DFT results

rVV10 predicts that Al3Ga5TeSe7 [P3m1, #156] ((0001) plane strained biaxially by -2.25%) has a softest optical mode frequency at q = 0 (negative if unstable) of 12.16 cm^-1.

r²SCAN gives Pd3NiIr4Si4 [I-42m, #121] a ΔEf of -0.4 eV atom⁻¹.

HSE06 gives InAgCa2 [P4/mmm, #123] (remark: doubtful: the k-mesh, or the interpolation on it, may be too coarse) a softest optical mode frequency at q = 0 (negative if unstable) of 59.48 cm^-1.

HISS+SOC predicts that L12 SnPt3 [Pm-3m, #221] ((111) plane strained biaxially by -0.5%) has an electronic DOS in a window of about ±0.2 eV centered on the Fermi energy of 0.258 states/eV per atom, an average Fermi velocity of 2.914 10⁵ m/s, a ΔE vs. the undeformed cell of 0.894 meV per atom and a mean biaxial stress (tension positive) of -1.781 GPa.

r²SCAN predicts that InGa3BBi5 [R3m, #160] has an atomic volume of 31 A^3/atom.

B3PW91 gives wurtzite InSb (-4.5% biaxial strain parallel to (0001), zero out-of-plane strain) a calculated energy gap of 0.8 eV. In experiments on unstrained InSb (zincblende, F-43m), the band gap is 0.17 eV (300 K).

MS-B86bl predicts that AlGaNP [P3m1, #156] (under 4.5 GPa pressure) has a calculated energy gap of 0.0 eV.

PBEsol gives Al6P5As [P3m1, #156] a static k value of 11.

r²SCAN gives Nb2MoN3 [Cm, #8] an average of the 6 shortest interatomic distances from the Mo site of 2.211 Å.

HSEsol+SOC predicts that TaRh2 [Cmmm] (-0.8% biaxial strain in the (001) plane) has a calculated energy gap of 0.0 eV.

HSE06 gives TiWC2 [P-6, #174] a ΔEf of 0.0 eV atom⁻¹.

r²SCAN predicts that RhLaAsO [P4/nmm, #129] has a mass density of 7.572 g/cm³, an average distance from each atom to its closest neighbor of 2.413 Å, a lattice constant a of 4.116 Å, a unit-cell edge length c of 8.614 Å and an average of the 4 shortest interatomic distances from the Rh site of 2.443 Å. Measurements on it find a = 4.123 Å.

PET-OMat-S (machine-learned potential) gives Os2B3 [P63/mmc] an atomic volume of 10 A^3/atom.

v2-sregTM gives LiHgSBr [P3m1] (remark: doubtful) a directionally averaged hole effective mass (harmonic mean) of 0.200 mₑ.

SOGGA gives Ga2Se3 [I41md, #109] a static k value of 9.

N12 predicts that CaRbH2F [P4/mmm, #123] (+1.6% strain along the [100] axis, no transverse cell relaxation) has a static k value of 14.

PBEsol gives Mg2NH [R-3m, #166] a calculated energy gap of 0.9 eV.

rVV10 gives InGa3Te3Se [P3m1] (-0.75% biaxial strain in the (0001) plane) a ΔE vs. the undeformed cell of 0.807 meV per atom and a mean biaxial stress (tension positive) of -0.566 GPa.

PBEsol gives MgLaZn2Ge2 [P-3m1] an atomic volume of 19 A^3/atom.

MACE-MPA-0+D3(BJ) (machine-learned potential) gives Sb3AsO2S4 [Cm, #8] a maximum zone-centre phonon frequency ω_max of the modelled cell of 542.3 cm^-1.

r²SCAN predicts that Sn2Si3C3 [Pm, #6] (+1% biaxial strain parallel to (100), zero out-of-plane strain) (remark: without LO-TO splitting) has a highest optical phonon frequency at Γ of 991 cm^-1.

PBEsol predicts that MoYLa2O6 [P1, #1] (remark: not the ground state) has an atomic volume of 15 A^3/atom.

r²SCAN gives NbIrCo4 [F-43m] an electronic DOS in a window of about ±0.2 eV centered on the Fermi energy of 0.882 states/eV per atom, a spin polarization near the Fermi level of -58.42 % and a highest spin magnetic moment among all atomic sites of 1.952 μB.

TASK gives Cd5OSe4 [I-4m2, #119] a calculated energy gap of 1.6 eV.